Simulation summary

Task: estimate the r2SCAN+rVV10 result for W2MoSe2S4 in P-6m2.
Answer: atomic volume 19.5 Å³/atom

Task: estimate the r2SCAN result for La6CrGe2S14 in P1.
Answer: atomic volume 23.7 Å³/atom

Q: What does r2SCAN give for ordered Sr3.5Ca0.5PtO6 in R32?
A: The atomic volume is 14.6 Å³/atom.

Task: estimate the r2SCAN result for 4H-BaRhO3 in P63/mmc.
Answer: atomic volume 13.8 Å³/atom
Experimentally, it has a volume of 13.78 Å³/atom (diffraction).

Q: What does r2SCAN+rVV10 give for Cs3In2Cl9 in R-3c?
A: The atomic volume is 29.6 Å³/atom.
Experimentally, Cs3In2Cl9 (R-3c) has a volume of 30.47 Å³/atom (diffraction).

Q: What does r2SCAN give for Ag2CuPO4 in P1?
A: The atomic volume is 12.7 Å³/atom.

Task: estimate the r2SCAN+U result for K2NiF4 in I4/mmm.
Answer: atomic volume 15.0 Å³/atom
As measured, K2NiF4 (I4/mmm) has a volume of 14.99 Å³/atom (diffraction).

Q: What does r2SCAN give for Al2SiO4F2 in Pnma?
A: The atomic volume is 9.5 Å³/atom.
In the lab, Al2SiO4F2 (Pnma) shows a volume of 9.55 Å³/atom (293 K, diffraction).

Task: estimate the r2SCAN result for CuCdVO4 in Cmcm.
Answer: atomic volume 12.5 Å³/atom
Measurements on it find a volume of 12.72 Å³/atom (diffraction).

Q: What does r2SCAN give for Ca3UO6 in R-3?
A: The atomic volume is 15.2 Å³/atom.
In experiments on Ca3UO6 (P21), the volume is 14.16 Å³/atom (diffraction).

Task: estimate the r2SCAN result for Ba2Cu2O5 in Pna2_1.
Answer: atomic volume 16.9 Å³/atom

Task: estimate the r2SCAN+rVV10 result for Bi2InTe4 in R-3m.
Answer: atomic volume 33.3 Å³/atom